Simulation summary

MgScP8 in P-1 by DFT-PBEsol -> ρ 2.76 g cm⁻³, density of states at the Fermi level 0.20 per eV per atom
α-cristobalite SiO2 in P41212 by DFT-r2SCAN -> calculated smallest direct gap 6.34 eV; vs measured: SiO2 (P42/mnm): optical gap = 8.75 eV (single crystal, 290 K, optical absorption threshold)
Pt3Zr2NaSb3 in Imm2 by r2SCAN+rVV10 -> ρ 9.86 g cm⁻³, cohesive energy (E_coh) 5.40 eV/atom
ScAuBeS3 in P-3m1 by DFT-r2SCAN -> magnetic moment 0.0 μB/atom
tetragonal LiYO2 in I41/amd by r2SCAN+rVV10 -> ρ 4.21 g cm⁻³, decomposition energy (negative if stable) 31 meV per atom, cohesive energy (E_coh) 6.09 eV/atom; vs measured: LiYO2 (phase not stated): density = 4.12 g/cm³
Ba2PN3 in Cmcm by DFT-r2SCAN -> mean atomic volume 17 Å³ per atom
UBa2Na2O2S4 in P-1 by DFT-HSE06 -> calculated smallest direct gap 2.62 eV
Ba4GeTe2 in I-42d, temperature: 300 by DFT-r2SCAN -> four-phonon (4ph) share of scattering among the phonons responsible for heat transport at 300 K from the Peierls–Boltzmann equation in r2SCAN 12 %, phonon mean-free-path at a normalised accumulated thermal conductivity of 0.5 at 300 K (Peierls–Boltzmann equation, r²SCAN) 8.6 nm